Formula & Symmetry & Theory & Atomic volume [Å³ per atom] & lab value \\
\hline
NpNa5O4 & C2/m & r²SCAN & 16.9 & - \\
CoNa5O2Te & P4/mmm & r²SCAN & 20.4 & - \\
Sc8P3S4 & C2/m & r²SCAN & 18.9 & - \\
Pd12Ag3Au & P4/mmm & r²SCAN & 15.5 & - \\
Ca2SBr2 & R-3m & r2SCAN+rVV10 & 28.1 & - \\
Ca5AgAu4 & P4/mmm & r²SCAN & 23.8 & - \\
GaCrTaC & P-3m1 & r²SCAN & 13.3 & - \\
TlRb3Te4 & Immm & r2SCAN+rVV10 & 45.5 & - \\
SrCaGe4 & Immm & r²SCAN & 24.6 & - \\
ordered SrGa0.25Al0.75 & Pmm2 & r²SCAN & 33.1 & - \\
Al2AuSc & Cmcm & r²SCAN & 18.0 & - \\
BaTlPS4 & P21/m & r2SCAN+rVV10 & 26.7 & - \\
NH4CuPO4·H2O & P21/c & r2SCAN+U+rVV10 & 8.4 & CuPH6NO5 (Pmn21): volume = 8.38 Å³/atom (diffraction) \\
InScZnO4 & Imma & r²SCAN & 12.3 & - \\
Pd5AuIn2 & Pbam & r²SCAN & 16.3 & - \\
Dy3CeNa4S8 & R-3m & r²SCAN & 23.1 & - \\
RuCoP & F-43m & r²SCAN & 12.7 & - \\
Zn2Cu8Ge & C2/m & r²SCAN & 12.1 & - \\
Al2ZrSc & Pmmm & r²SCAN & 19.3 & - \\
Hf4GeP & P4/mcc & r²SCAN & 18.4 & - \\
Zn2Ru3Nb2 & C2/m & r²SCAN & 15.2 & - \\
Al4In9La11 & Cmmm & r²SCAN & 29.1 & - \\
Mn5MoNb4 & P4/mmm & r²SCAN & 14.5 & - \\
Ir4Tm5Si10 & P4/mbm & r²SCAN & 17.4 & - \\